First-principles data

compound & space group & case & method & remark & IP [eV] & experiment \\
\hline
BaSn2O3 & C2/c & (110) surface, 15.0 Å film & r2SCAN+D3(BJ) & - & 4.6 & - \\
CsNaHgTe$_2$ (cesium sodium mercury telluride) & I-4m2 & (100) surface plane, 9.5 Å thick & MGGAC & - & 4.6 & - \\
cadmium(II) sulfide(010) slab & Pmmn & 12.7 Å thick & HSEsol+SOC & - & 6.5 & CdS (P63mc): ionisation energy 7.26 eV (photoemission) \\
La$_2$SnO$_5$ (lanthanum tin oxide) & Pbam & (100) surface plane, 9.8 Å thick & HISS & - & 7.3 & - \\
FrInO2 & I-42d & (110) surface, 11.2 Å film & HISS & - & 5.8 & - \\
InGa$_2$AlO$_6$ (indium gallium aluminum oxide) & C2/c & (010) surface plane, 9.0 Å thick & r2SCAN meta-GGA & - & 6.9 & - \\
BaMoF$_6$ (barium molybdenum fluoride) & - & (11-20) surface slab, thickness t ≈ 11 Å (ordered-cell indices), Cl substitution at the outermost F sites & HSE06 hybrid DFT & - & 7.3 & - \\
GeS & R3m & (11-20) surface, 11.3 Å film & PBEsol+SOC & - & 4.9 & GeS (orthorhombic (GeS-type, Pnma)): ionisation energy 5.7 eV (photoemission) \\
KInTe$_2$ (potassium indium telluride) & I4/mcm & (100) surface plane, 17.1 Å thick & HSE06 hybrid DFT & - & 5.9 & - \\
KCNS & - & (010) surface slab, around 13 angstroms thick, outermost sulfur swapped out for oxygen & MS2 & - & 5.8 & - \\
Be$_2$HgZnSe$_4$ (beryllium mercury zinc selenide) & Cm & (010) surface plane, 9.7 Å thick & r2SCAN meta-GGA & - & 5.8 & - \\
CuAl$_2$Se$_3$I(010) slab & Cm & 7.8 Å thick & r2SCAN+D3(BJ)-ATM & - & 5.2 & - \\
WTiO$_4$ (tungsten titanium oxide) & Pmc2$_1$ & (110) surface plane, 7.2 Å thick & HSE12s+SOC & doubtful: this k-mesh is coarse for a metal & 5.0 & - \\
LuBiO$_4$ (lutetium bismuth oxide) & P2/c & (001) surface plane, 10.8 Å thick & HSE06 hybrid DFT & - & 8.5 & - \\
SrSn2Se3 & P-3m1 & (10-10) surface, 3.7 Å film & DFT (PBEsol) & - & 4.6 & - \\
GaAl$_2$As$_3$ (gallium aluminum arsenide) & Pmn2$_1$ & (100) surface plane, 6.0 Å thick & DFT-LDA & - & 5.3 & - \\